First-principles data

* HgZn2STe2 [Imm2]: MACE-MPA-0 (machine-learned potential) bulk elastic modulus 45 GPa
* hafnium germanide (Hf2Ge) [I4/mcm], uniaxial [110] strain of -0.5%: OFR2 mean atomic volume 19 A^3/atom
* InB3N4 [P-43m], +2% biaxial strain in the (111) plane: GFN1-xTB (tight binding) energy difference ΔE with respect to the unstrained lattice 9.570 meV atom⁻¹, mean in-plane stress (negative in compression) 9.151 GPa
* PtSnS2TeSe [C2/m], ε = +2.4% along [010], all other strain components zero: MVS calculated energy band gap 0.8 eV
* In3ZnPTe3Se [P1]: r2SCAN ΔEf -0.5 eV/atom
* Pt2TiS2Se4 [P3m1], under biaxial strain of -0.5% in the (0001) plane: r²SCAN+D3(BJ) minimum optical phonon frequency ω_min at the Γ point (imaginary modes negative) 26.29 cm-1
* C14 MoBe2: PBEsol electron-phonon resistivity at 300 K 22 μΩ-cm
* Ta2ZrVN4 [P4mm]: r2SCAN (remark: not the ground state; doubtful) mean atomic volume 11 A^3/atom
* intermetallic Au2Cu3 [R-3m]: PBEsol bulk elastic modulus 152 GPa
* cesium sodium iridium chloride (Cs2NaIrCl6) [P-3m1]: PBEsol Debye temperature (elastic) 134.4 K
* gold aluminum selenide (AuAlSe2) [R-3m]: r2SCAN electron band mass 0.17 mₑ
* V4SiSnC2 [P-6m2]: r2SCAN ΔEf -0.5 eV/atom
* intermetallic CaCu4Cd [F-43m]: PBEsol ΔEf -0.1 eV/atom
* Ag2HgGeTe4 [I-42m]: r2SCAN mean atomic volume 32 A^3/atom
* AlCu2BSe4 [I-4], uniaxial [001] strain of +3%: PBEsol mean atomic volume 19 A^3/atom
* titanium niobium molybdenum nitride (TiNb2MoN4) [Pmm2]: r2SCAN unit-cell parameter a 2.927 Å, b 5.487 Å, c lattice constant 5.066 Å, mass per unit volume 7.871 g/cm^3, mean nearest-neighbour distance 2.161 Å
* barium strontium tantalum oxide (BaSrTa2O6) [P4/mmm]: PBEsol bulk elastic modulus 197 GPa
* intermetallic Li3Zn [P4/mmm]: LDA electronic DOS in a window of about ±0.2 eV centered on the Fermi energy 0.420 states/eV per atom
* SnZn4SiO8 [I-4]: SevenNet-0 (machine-learned potential) shear modulus (VRH average) 31.12 GPa, Young's modulus E in the Hill approximation 85.39 GPa, ω_max(Γ) of the simulation cell 821.4 cm-1, ν (Hill average) 0.372, isotropic aggregate VP 5.572 km s⁻¹, transverse sound velocity vt of the polycrystalline aggregate 2.515 km s⁻¹
* strontium indium tantalum oxide (Sr2InTaO6) [C2/m]: r2SCAN ΔEf -3.0 eV/atom
* potassium gold sulfide (KAuS3) [C2/c]: mBEEF ΔEf -0.6 eV/atom
* SnSiO4 [I-4], +4.5% biaxial strain in (001), no Poisson relaxation: HSE06 mean nearest-neighbour distance 1.673 Å, minimum distance from O to its nearest neighbors 1.623 Å, largest O–ligand distance in the first coordination shell 1.623 Å
* Cd6S3SeTe2 [P3m1]: r2SCAN (remark: without LO-TO splitting) highest Γ-point phonon frequency 287 cm-1
* intermetallic VRuIrGa [F-43m], 3 GPa: r2SCAN (remark: without LO-TO splitting) highest Γ-point phonon frequency 244 cm-1
* L12 Al3Ti [Pm-3m], uniaxial [110] strain of -0.5%: HSE12s mean atomic volume 15 A^3/atom
* scandium gold germanide (ScAuGe) [P6_3mc], uniaxial [11-20] strain of -0.5%: MS-PBEl mean atomic volume 19 A^3/atom [experiment: unstrained ScAuGe (P63mc): volume = 18.34 Å³/atom (diffraction)]
* Cd2Zn2SeTe3 [Pmm2]: MS2 calculated min. direct gap 0.950 eV
* cesium rubidium potassium iodide (CsRbK2I4) [P2/m]: TPSS (remark: doubtful: it includes the strain energy of another functional's geometry) ΔEf -1.6 eV/atom
* rubidium sodium bismuth bromide (RbNa2BiBr6) [R3]: PBEsol mean atomic volume 34 A^3/atom
* yttrium scandium aluminum nitride (Y3Sc2AlN6) [P3m1]: PBEsol shear modulus (VRH average) 121.1 GPa, Young's modulus E in the Hill approximation 299.8 GPa, stiffness matrix element C11 346.6 GPa, stiffness matrix element C12 123.0 GPa, stiffness matrix element C13 96.21 GPa, stiffness matrix element C33 390.6 GPa
* Ta4Se3S5 [P3m1]: HSE06+D3(BJ) (remark: without LO-TO splitting) highest Γ-point phonon frequency 385 cm-1
* CuAu3I4 [P-43m]: HSE06 calculated energy band gap 1.1 eV